Crystal & Symmetry & Case & expt. & Method & Remark & Result \\
\hline
trigonal TiMoAlC & P-3m1 & - & - & PET-OMat-S (machine-learned potential) & without LO-TO splitting & highest-frequency Γ mode without LO–TO splitting 655 cm⁻¹ \\
ZrS$_2$ & - & sheet, lattice parameters set to SnS$_2$ values & - & DFT (PBE) & - & calculated minimum direct band gap 1.660 eV \\
GeSc$_2$Te$_4$ & - & sheet, uniaxial Δa/a$_0$ = +2.4% at fixed transverse dimensions, with a the shortest lattice vector & - & WC & doubtful & electron effective mass 0.39 m_0 \\
trigonal InGaAl₂P₄ & P3m1 & - & - & DFT (PBEsol) & - & lowest optical-branch frequency at the BZ center (negative for an imaginary mode) 53.38 cm⁻¹ \\
rhombohedral MgMn$_4$O$_8$ & R-3m & spin-restricted & - & r2SCAN meta-GGA & doubtful: it includes the strain energy of another functional's geometry & energy relative to the FM-initialized state 1576 meV per Mn atom \\
hexagonal WN & P-6m2 & under 8 GPa pressure & WN (P-6m2) at ambient pressure: volume 10.23 Å³/atom (diffraction) & DFT (PBE) & - & cell volume per atom 10 Å^3/atom \\
Re3Fe3Pt2 & Amm2 & - & - & WC & - & mean density of states in a window of roughly ±0.2 eV centred on E$_F$ 0.849 states/eV per atom; spin polarisation in the vicinity of the Fermi level 32.30 %; maximum atom-resolved spin moment 1.827 μB \\
monoclinic SnReTe$_4$ & P2/m & - & - & MACE-MPA-0 (machine-learned potential) & doubtful: it includes the strain energy of another functional's geometry & E$_{form}$ 0.0 eV atom⁻¹ \\
monoclinic Na$_2$CoO$_2$ & C2/c & - & - & PBE+U & - & unit-cell edge length a 12.40 angstrom; b lattice parameter 11.93 angstrom; unit-cell edge length c 6.050 angstrom; angle between the a and c axes of the conventional cell 118.5 deg \\
Mn6GaAl & Cmmm & +0.8% biaxial strain in the (001) plane & - & PET-OMat-S (machine-learned potential) & - & total energy per atom referenced to zero strain 1.006 meV/atom; avg. in-plane stress (+ = tension) 1.604 GPa \\
trigonal Ga$_3$PAsSb & P3m1 & - & - & r2SCAN meta-GGA & doubtful: it includes the strain energy of another functional's geometry & E$_{form}$ -0.3 eV atom⁻¹ \\
orthorhombic PbO & Pmn2$_1$ & (010) plane strained biaxially by -0.75% & unstrained PbO (P4/nmm): volume 19.64 Å³/atom (2 K, diffraction) & rev-vdW-DF2 & - & cell volume per atom 19 Å^3/atom \\
AlGaZnO4 & R3m & - & - & DFT (PBE) & - & E$_{form}$ -2.0 eV atom⁻¹ \\
trigonal BeCl$_2$ & P-3m1 & - & - & PBE+D3(BJ) & - & calculated minimum direct band gap 6.252 eV \\
orthorhombic HfNbGa$_4$ & Pmmm & - & - & DFT (PBE) & - & mean density of states in a window of roughly ±0.2 eV centred on E$_F$ 0.444 states/eV per atom \\
hexagonal WSnS$_4$ & P-6m2 & - & - & PBE+D3(BJ) & - & cell volume per atom 20 Å^3/atom \\
L10 NiCo & - & - & - & CHGNet 0.3.0 (machine-learned potential) & - & cell volume per atom 11 Å^3/atom \\
monoclinic In$_2$PAs & Pm & (001) plane strained biaxially by -0.5% & - & GFN1-xTB (tight binding) & - & total energy per atom referenced to zero strain 0.439 meV/atom; avg. in-plane stress (+ = tension) -0.493 GPa \\
low cristobalite (SiO$_2$) & - & -1.2% [100] uniaxial strain & - & DFT (PBE) & - & directional harmonic mean hole mass ⟨1/m$_h$*⟩⁻¹ 1.827 m_0 \\
orthorhombic Ti$_2$TaNbSi$_2$Ge$_2$ & Pmm2 & (010) plane strained biaxially by +1% & - & DFT (PBE) & - & longest Ti–X distance (X = first-shell neighbor) 3.072 angstrom; out-of-plane strain ε$_⊥$ for the (010) orientation -0.766 % \\
Cu2ZnSnS4 & I-42m & - & - & DFT-LDA & - & relative energy vs. the I-4 polymorph 2.65 meV/atom \\
ScZn3 & P63/mmc & - & - & DFT (PBE) & - & cell volume per atom 17 Å^3/atom \\
rhombohedral LaScB$_2$Se$_6$ & R-3 & lattice parameters set to LaScB$_2$S$_6$ values & - & DFT (PBEsol) & - & calculated bandgap energy 1.3 eV \\
tetragonal HfZr$_4$O$_{10}$ & I4/m & +1.5% (001) biaxial strain, out-of-plane dimension fixed & - & DFT (PBEsol) & - & calculated bandgap energy 3.1 eV \\